{"compound": "FeBaTeO6", "space_group": "P312", "method": "TASK", "net magnetic moment μ [Bohr magnetons per atom]": 0.44}
{"compound": "NbTa2C3", "space_group": "P4/nmm", "method": "r2SCAN", "heat of formation [eV atom⁻¹]": -0.72}
{"compound": "Cu7Ge", "space_group": "Fm-3m", "system": "applied [110]–[001] shear of +0.75%", "method": "HSE06", "density of states within about 0.2 eV of the Fermi energy [states/eV per atom]": 0.235, "E(ε) − E(0) [meV per atom]": 0.173, "shear stress [GPa]": 0.589}
{"compound": "BeB2C2", "space_group": "Pnnm", "method": "r2SCAN", "volume [Å^3/atom]": 7.6}
{"compound": "wurtzite zinc telluride", "space_group": "P63mc", "system": "biaxially strained by +3% in the (11-20) plane", "measured": "unstrained ZnTe (zinc blende, F-43m): highest zone-centre phonon = 177 cm⁻¹ (single crystal, 300 K, off-resonance Raman)", "method": "PBEsol", "remark": "without LO-TO splitting", "maximum zone-center phonon frequency (no LO-TO splitting) [cm^-1]": 173}
{"compound": "ZrTi2NbN4", "space_group": "R3m", "system": "on the lattice of ZrTi2VN4", "method": "HSE06", "computed band gap [eV]": 0.00}
{"compound": "Hf4S5Te3", "space_group": "P3m1", "system": "fixed Ti4S5Te3 cell", "method": "rVV10", "density of states within about 0.4 eV of the Fermi energy [states/eV per atom]": 0.301}
{"compound": "TlCuTe2", "space_group": "I-42d", "system": "biaxially strained by -1% in the (001) plane", "method": "r2SCAN+SOC", "volume [Å^3/atom]": 31.1}
{"compound": "CuHf3N4", "space_group": "Pm-3m", "method": "PET-MAD-S 1.6 (machine-learned potential)", "bulk modulus B0 [GPa]": 273}
{"compound": "TlHg2LiSeS3", "space_group": "Cm", "method": "PET-MAD-S 1.6 (machine-learned potential)", "vt (polycrystal) [km s⁻¹]": 1.518, "θD from elastic constants [K]": 171.8}
{"compound": "InCu2Au2", "space_group": "C2/m", "method": "PBEsol", "lowest Γ-point phonon frequency excluding acoustic modes (imaginary reported as negative) [cm^-1]": 68.25, "EPC constant λ": 0.374, "electronic mean free path ℓ at 300 K [nm]": 12.95}
{"compound": "Ni4LaGe", "space_group": "Cmmm", "method": "PBEsol", "volume [Å^3/atom]": 14.3}